Formula  Space group  System  Method  Remark  Result  lab value
RbNa<sub>4</sub>CuO<sub>2</sub>Se  P4/mmm, No. 123  on the lattice of KNa4CuO2Se  DFT (PBEsol)  -  low-frequency dielectric constant 8.3  -
SrPt<sub>2</sub>Zn<sub>3</sub>  P6/mmm, No. 191  +3.38% shear strain between [11-20] and [1-100]  DFT (r2SCAN)  -  calculated bandgap energy 0.00 eV  -
Ca<sub>2</sub>Mn<sub>3</sub>AgGe<sub>4</sub>  C222, No. 21  -  DFT (PBEsol)  doubtful  magnetization M 0.41 μ_B/atom  -
KRb3Sr4Bi4  I4mm  -  MACE-MPA-0 (machine-learned potential)  -  bulk modulus 12 GPa  -
Nb<sub>8</sub>Ni<sub>3</sub>Ru  C2/m, No. 12  -3% biaxial strain in the (001) plane  DFT (PBEsol)  without LO-TO splitting  highest optical phonon frequency at Γ 278 cm⁻¹  -
Cu<sub>2</sub>YGaSe<sub>4</sub>  I-42m, No. 121  -  DFT (r2SCAN)  -  formation energy from the elements -0.89 eV atom⁻¹  -
Zn<sub>2</sub>Y<sub>2</sub>Cu<sub>2</sub>As<sub>3</sub>P  Cm, No. 8  +2% biaxial strain in the (001) plane  GAM  -  volume per atom 20.4 Å3/atom  -
Sc<sub>2</sub>AlN<sub>3</sub>  P-3m1, No. 164  -1.5% biaxial strain in the (0001) plane  evGW0@PBEsol  -  calculated direct gap E<sub>g</sub>,dir 2.993 eV  -
TiNiSn  P63/mmc  -  hybrid DFT (HSE06)  doubtful: it includes the strain energy of another functional's geometry  formation energy from the elements -0.43 eV atom⁻¹  -
Ca<sub>2</sub>Cd<sub>2</sub>SiGe  Imma, No. 74  -  DFT (r2SCAN)  -  Γ-point frequency of the computational cell's topmost phonon branch 245.3 cm⁻¹; mixing energy relative to CaCdGe and CaCdSi in the P4/nmm structure 0.157 meV per atom  -
Cs<sub>2</sub>SeI<sub>4</sub>  I4/mmm, No. 139  +2.4% biaxial strain in the (001) plane  r²SCAN+D3(BJ)  -  minimum optical phonon frequency ω<sub>min</sub> at the Γ point (imaginary modes negative) 14.89 cm⁻¹; average high-frequency dielectric constant 3.589; static refractive index n(0) averaged over directions 1.895  -
Hf2TiAl  Fm-3m  -  PET-OMat-S (machine-learned potential)  -  volume per atom 19.3 Å3/atom  -
Rb<sub>2</sub>K<sub>3</sub>AgO<sub>2</sub>Te  Pmm2, No. 25  -  AM05  -  mixing energy relative to Rb<sub>5</sub>AgO<sub>2</sub>Te and K<sub>5</sub>AgO<sub>2</sub>Te in the P4/mmm structure 3.155 meV per atom  -
In3AlSb2As2  C2  at 2 GPa  DFT (r2SCAN)  -  calculated direct gap E<sub>g</sub>,dir 0.711 eV  -
MgNaAgSnS4  I-4  -  PET-OMat-S (machine-learned potential)  -  volume per atom 25.5 Å3/atom  -
Föppl-structure LiO  -  -  hybrid DFT (HSE06)  -  calculated direct gap E<sub>g</sub>,dir 4.232 eV  optical gap = 3.0 eV (powder, 295 K, UV/Vis diffuse reflectance)
Cs<sub>2</sub>NaLiMn<sub>2</sub>Te<sub>4</sub>  C222, No. 21  -  hybrid DFT (HSE06)  not the ground state  crystal density 4.353 g/cm^3; average nearest-neighbor distance 3.041 Å; length of lattice vector a 6.665 Å; lattice parameter b 15.74 Å; c-axis lattice parameter 6.663 Å; Li–neighbour distance averaged over the 4 closest atoms 2.752 Å  -
SrAgO<sub>2</sub>  P4/mmm, No. 123  -0.8% uniaxial strain along [001]  DFT (LDA)  -  volume per atom 14.0 Å3/atom  -
MgSnSi<sub>2</sub>Sb<sub>4</sub>  I-4, No. 82  -  DFT (LDA)  doubtful: it relaxed to a cell whose proportions differ from the given one's by over 8%  formation energy from the elements 0.17 eV atom⁻¹  -
Ga<sub>3</sub>BP<sub>4</sub>  R3m, No. 160  +2% uniaxial strain along [0001]  GFN1-xTB (tight binding)  -  volume per atom 20.2 Å3/atom  -
CdHgZnS<sub>3</sub>  Cm, No. 8  -  PET-OMat-S (machine-learned potential)  -  formation energy from the elements -0.52 eV atom⁻¹  -
LiKHgTe  F-43m, No. 216  -  hybrid DFT (HSE06)  -  crystal density 5.181 g/cm^3; average nearest-neighbor distance 3.390 Å; length of lattice vector a 7.828 Å; average nearest-neighbor distance at the 8-coordinate Li site 3.390 Å  -
Ta2Mn3Be  R-3m  -  hybrid DFT (HSE06)  -  minimum optical phonon frequency ω<sub>min</sub> at the Γ point (imaginary modes negative) 115.2 cm⁻¹  -
V<sub>8</sub>TeSe<sub>3</sub>  I4mm, No. 107  -  HSE06+D3(BJ)  -  calculated bandgap energy 0.00 eV  -
BaMgZrSe<sub>4</sub>  P4/nbm, No. 125  +0.8% biaxial strain in the (001) plane  DFT (r2SCAN)  -  length of lattice vector a 8.346 Å; c-axis lattice parameter 6.641 Å; crystal density 4.083 g/cm^3; average nearest-neighbor distance 2.684 Å; shortest bond length from Mg to its first coordination sphere 2.622 Å; maximum distance from Mg to its first-shell neighbors 2.622 Å  -
NbTe  P-6m2, No. 187  -  DFT (PBEsol)  -  formation energy from the elements -0.21 eV atom⁻¹  -
GeSi<sub>5</sub>C<sub>2</sub>  P3m1, No. 156  -  DFT (PBEsol)  -  density of states N(E) averaged over approximately E<sub>F</sub> ± 0.2 eV 0.262 states/eV per atom  -
NbTaAl  Imma, No. 74  -  PET-OMat-S (machine-learned potential)  -  G<sub>H</sub> 72.32 GPa; Young's modulus (Voigt–Reuss–Hill average) 187.7 GPa; ν<sub>VRH</sub> 0.298; aggregate compressional wave velocity V<sub>P</sub> 5.179 km s⁻¹; transverse wave speed c<sub>T</sub> in a polycrystalline solid 2.779 km s⁻¹; Θ<sub>D</sub> (elastic) 354.0 K  -
V<sub>3</sub>Zn  Pm-3n, No. 223  -  vdW-DF3-opt2  -  density of states N(E) averaged over approximately E<sub>F</sub> ± 0.2 eV 1.862 states/eV per atom; G<sub>H</sub> 38.94 GPa; Young's modulus (Voigt–Reuss–Hill average) 108.8 GPa; elastic tensor component C<sub>11</sub> 273.7 GPa; elastic tensor component C<sub>12</sub> 128.8 GPa; elastic tensor component C<sub>44</sub> 25.02 GPa  -
YLuVAsO8  I-4m2  -  LDA+U  -  m<sub>e</sub>* 2.11 m0  -
CsTlPb<sub>2</sub>Cl<sub>6</sub>  R3, No. 146  -  hybrid DFT (HSE06)  -  calculated bandgap energy 3.52 eV  -
La<sub>2</sub>O<sub>2</sub>ClI  P4mm, No. 99  -  mBEEF  doubtful: it relaxed to a cell whose proportions differ from the given one's by over 8%  formation energy from the elements -3.32 eV atom⁻¹  -